We ran r2SCAN+U on Fe<sub>2</sub>Co<sub>3</sub>O<sub>8</sub> (R-3m, No. 166) and found that its density is 5.38 g/cm^3 and its formation energy ΔE<sub>cp</sub> relative to the most competing phases is 146 meV/atom.

We ran r²SCAN on CoTa<sub>4</sub>As (I422, No. 97) and found that its density is 14.88 g/cm^3, its formation energy ΔE<sub>cp</sub> relative to the most competing phases is -47 meV/atom, its cohesive energy is 6.95 eV per atom and its density of states at the Fermi energy is 0.32 per eV per atom.

We ran GGA-PBE on Be2PN3 (Imm2) and found that its formation energy is -1.0 eV per atom.

When Na3VO4 (P21/m) is calculated with r²SCAN, the volume per atom is 13 A^3/atom.

When Cu<sub>2</sub>Ca (Imma, No. 74) is calculated with GGA-PBE, the volume per atom is 19 A^3/atom.

When rock-salt CsH (start: HSE06) is calculated with G₀W₀@HSE06, the smallest direct quasiparticle gap from G0W0 on top of HSE06 is 4.85 eV and the smallest vertical gap relative to the band gap E<sub>g</sub>, both from HSE06-based G₀W₀ is 0.00 eV. Measurements on CsH (Fm-3m) find a band gap of 4.4 eV (at zero pressure).

When NbNa<sub>3</sub>S<sub>4</sub> (P-43m, No. 215) is calculated with r²SCAN, the density is 1.47 g/cm^3, the formation energy ΔE<sub>cp</sub> relative to the most competing phases is 72 meV/atom and the cohesive energy is 3.94 eV per atom.

We ran r²SCAN on Cu<sub>3</sub>SbSe<sub>3</sub> (R-3, No. 148) and found that its volume per atom is 21 A^3/atom. Experimentally, Cu3SbSe3 (Pnma) has a volume of 20.70 Å³/atom (diffraction).

When La<sub>2</sub>GeI<sub>2</sub> (P-3m1, No. 164) is calculated with r²SCAN, the formation energy is -1.5 eV per atom.

When CuSe<sub>2</sub>Br (P2<sub>1</sub>/c, No. 14) is calculated with HSE06+D3, the formation energy is -0.2 eV per atom.

We ran HSE on Li4CrN3 (C2/m) and found that its computed minimum direct band gap is 2.02 eV.

We ran r2SCAN+rVV10 on Fr2CdSnPo4 (I-42m) and found that its total magnetic moment per atom is 0.0 Bohr magnetons per atom.

When Ba2ScPaO6 (Fm-3m) is calculated with r²SCAN, the computed minimum direct band gap is 3.84 eV.

We ran r2SCAN+U on CoCuY<sub>2</sub>O<sub>6</sub> (P2<sub>1</sub>/m, No. 11) and found that its total magnetic moment per atom is 0.0 Bohr magnetons per atom.

We ran r2SCAN+rVV10 on Ti<sub>3</sub>AgTe<sub>6</sub> (P-31m, No. 162) (remark: the magnetic order is undecided) and found that its max. atomic moment is 0.51 Bohr magnetons, its magnetic polarization J is 0.00 T, its modulus of the electron spin polarization P(E<sub>F</sub>) is 0.0 % and its ferromagnetic stabilization energy relative to the lowest competing magnetic order is -1 meV per magnetic atom.

When U<sub>3</sub>Na<sub>2</sub>F<sub>12</sub> (P3, No. 143) is calculated with r²SCAN (remark: the magnetic order is undecided), the max. atomic moment is 2.29 Bohr magnetons, the magnetic polarization J is 0.38 T, the modulus of the electron spin polarization P(E<sub>F</sub>) is 100 % and the ferromagnetic stabilization energy relative to the lowest competing magnetic order is 1 meV per magnetic atom.

When CuOHCl (P2<sub>1</sub>/c, No. 14) is calculated with r2SCAN+rVV10, the current spin polarization P (maximized over direction) is 0.0 %, the largest altermagnetic band splitting is 0.00 eV, the average altermagnetic spin splitting is 0.000 eV and the energy by which the lowest altermagnetic ordering is favored over its best non-AM competitor is -2.1 meV per magnetic atom.

When CsSrCl3 (Pnma) is calculated with r2SCAN+rVV10, the computed E<sub>g</sub> is 5.9 eV.

We ran r²SCAN on Sr<sub>2</sub>GeTcO<sub>6</sub> (P2/c, No. 13) and found that its max. atomic moment is 1.45 Bohr magnetons, its magnetic polarization J is 0.00 T and its ferromagnetic stabilization energy relative to the lowest competing magnetic order is -333 meV per magnetic atom.

When CrS (C2/c) is calculated with r2SCAN+rVV10, the density is 4.28 g/cm^3, the formation energy ΔE<sub>cp</sub> relative to the most competing phases is 21 meV/atom and the cohesive energy is 4.30 eV per atom. When it is measured, the density is 4.09 g/cm³ (monoclinic, theoretical density). When CrS (phase not stated) is measured, the cohesive energy is 824 kJ/mol, or 4.27 eV per atom (heats of formation).

When AcNbO4 (I41/a) is calculated with r²SCAN, the volume per atom is 15 A^3/atom.

We ran r²SCAN on Ni<sub>2</sub>K<sub>6</sub>O<sub>7</sub> (P-1, No. 2) and found that its volume per atom is 17 A^3/atom.

When defect chalcopyrite Al<sub>2</sub>HgTe<sub>4</sub> is calculated with HSE06 with spin-orbit coupling, the E<sub>g</sub>,dir − E<sub>g</sub> (HSE06+SOC) is 0.04 eV and the spin–orbit lowering of the HSE06 gap E<sub>g</sub> is 0.30 eV.

When A-site ordered spinel Cr<sub>4</sub>GaLiO<sub>8</sub> is calculated with r2SCAN+U, the formation energy is -2.4 eV per atom.

When Mo<sub>7</sub>Rb<sub>3</sub>S<sub>14</sub>F<sub>3</sub> (R3, No. 146) (non-spin-polarized) is calculated with r2SCAN+rVV10, the shear modulus μ is 17.3 GPa and the modulus of elasticity is 45 GPa.

When Co6Ga5Ge2 (R-3m) is calculated with r²SCAN, the density is 8.80 g/cm^3, the cohesive energy is 3.98 eV per atom and the density of states at the Fermi energy is 0.37 per eV per atom.

When double perovskite Sr2CoIrO6 (C2/m) is calculated with r²SCAN, the computed E<sub>g</sub> is 0.0 eV.

When Ta<sub>2</sub>EuNaO<sub>6</sub> (Fm-3m, No. 225) is calculated with r²SCAN, the K<sub>0</sub> is 210 GPa.

We ran GGA-PBE on BaCeTi2O6 (P4/mmm) and found that its max. atomic moment is 1.01 Bohr magnetons, its magnetic polarization J is 0.10 T, its modulus of the electron spin polarization P(E<sub>F</sub>) is 68 % and its ferromagnetic stabilization energy relative to the lowest competing magnetic order is 0.0 meV per magnetic atom.

When L12 Pd<sub>3</sub>V is calculated with GGA-PBE, the formation energy is -0.2 eV per atom.

When VCrFe<sub>2</sub>O<sub>6</sub> (R3, No. 146) is calculated with r²SCAN, the total magnetic moment per atom is 0.0 Bohr magnetons per atom.

We ran r²SCAN on NiLi<sub>2</sub>H<sub>7</sub> (Fm-3m, No. 225) and found that its total magnetic moment per atom is 0.0 Bohr magnetons per atom.